Calculated properties

compound; space group; case; theory; remark; result; expt.
cubic AgCrK₂Br₆; Fm3̄m; -; PET-OMat-S (machine-learned potential); -; volume 30.6 Å³ per atom; -
cubic InLaLi₂; Fm3̄m; -; PBEsol; -; "density 5.119 g/cm³; mean distance to the nearest neighbour 3.044 Å; lattice constant a 7.029 Å; mean distance from the La site to its 8 nearest neighbours 3.044 Å"; -
rhombohedral Ga₂BiYO₆; R3; -; SevenNet-0+D3(BJ) (machine-learned potential); -; formation energy -2.20 eV per atom; -
SiO2; Ama2; +1% biaxial strain in the (100) plane; GLLB-SC; -; electron effective mass 0.60 electron masses; SiO2 (amorphous): electron mass 0.5 m_e (film, tunnelling effective mass, thermally grown thin oxide, Fowler-Nordheim tunnelling)
ReWNbS₆; -; nanosheet; PBE; -; electron affinity 4.43 eV; -
fcc Ni; -; -; r²SCAN; -; volume 10.5 Å³ per atom; volume 10.94 Å³/atom (293 K, diffraction)
orthorhombic W₂VTa₃N₆; Pmm2; +3% biaxial strain in the (001) plane; r²SCAN; -; volume 10.7 Å³ per atom; -
zincite (ZnO); -; +4.5% shear strain between [11-20] and [0001]; LDA; doubtful; static dielectric constant 9.8; unstrained ZnO (P63mc): static permittivity 8.2 (infrared value, clamped)